{"formula": "As2O5", "sg": "P212121", "xc": "MACE-MPA-0 (a learned potential that was trained on PBE), at its own relaxed structure and not DFT's", "V/N [Å3/atom]": 12.9, "expt.": "volume = 12.07 Å³/atom (diffraction)"}
{"formula": "YCu2", "sg": "Imma", "xc": "LAK", "V/N [Å3/atom]": 18.7, "expt.": "volume = 18.07 Å³/atom (diffraction)"}
{"formula": "B1 SmTe", "case": "4f electrons not frozen in the core", "xc": "PBE0", "total magnetic moment per atom [Bohr magnetons per atom]": 3.00}
{"formula": "sodium molybdenum oxide Na2MoO4", "sg": "#227", "xc": "r²SCAN+D3", "length of lattice vector a [Å]": 9.012, "expt.": "a = 9.12 Å (spinel)"}
{"formula": "AlB2-type MgB2", "xc": "HSEsol", "ΔHf [eV/atom]": -0.13, "expt.": "formation enthalpy = -13.3 kcal/mol (298 K)"}
{"formula": "m-ZrO2", "xc": "HSE06+D3", "ΔHf [eV/atom]": -3.64, "expt.": "formation enthalpy = -261.5 kcal/mol (monoclinic, 298 K)"}
{"formula": "SrC2-I", "xc": "DFT (r2SCAN)", "calculated smallest valence-to-conduction band separation at the same k-point [eV]": 2.77}
{"formula": "cubic Cs2AgInCl6", "xc": "HSEsol", "V/N [Å3/atom]": 28.1, "expt.": "volume = 28.68 Å³/atom (213 K, diffraction)"}
{"formula": "Cs2Ba3(P2O7)2", "sg": "#19", "xc": "DFT-PBE", "V/N [Å3/atom]": 18.4, "expt.": "volume = 17.60 Å³/atom (296 K, diffraction)"}
{"formula": "cesium arsenide Cs3As", "sg": "#185", "xc": "BLYP", "V/N [Å3/atom]": 56.2, "expt.": "volume = 46.77 Å³/atom (293 K, diffraction)"}
{"formula": "iron phosphide Fe3P", "sg": "#82", "xc": "PBE+U", "remark": "in its own antiferromagnetic order", "total magnetic moment per atom [Bohr magnetons per atom]": 0.00, "expt.": "saturation moment per atom = 1.38 μB"}
{"formula": "barium tin sulfide Ba8Sn4S15", "sg": "#29", "xc": "DFT (LDA)", "V/N [Å3/atom]": 27.0}
{"formula": "rock-salt YS", "xc": "optB86b-vdW", "speed of sound for longitudinal waves [km s⁻¹]": 5.79, "shear-wave speed [km s⁻¹]": 3.08, "θD [K]": 347, "expt.": "longitudinal speed of sound = 5.79 km/s (from the elastic constants, on a single crystal), transverse speed of sound = 3.181 km/s (single crystal, isotropic average of ultrasonic single-crystal elastic constants), Debye temperature = 370 K (from elastic constants, calculated from measured sound velocities, sound velocity)"}
{"formula": "Sr2YbNbO6", "sg": "P21/c", "xc": "HSE06+D3", "ε∞": 4.07}
{"formula": "zinc-blende GaSb", "sg": "F-43m", "xc": "MACE-MPA-0 (a learned potential that was trained on PBE), at its own relaxed structure and not DFT's", "V/N [Å3/atom]": 29.8}
{"formula": "titanium sulfide TiS3", "sg": "#11", "xc": "r²SCAN+rVV10", "V/N [Å3/atom]": 18.6, "expt.": "volume = 18.12 Å³/atom (293 K, diffraction)"}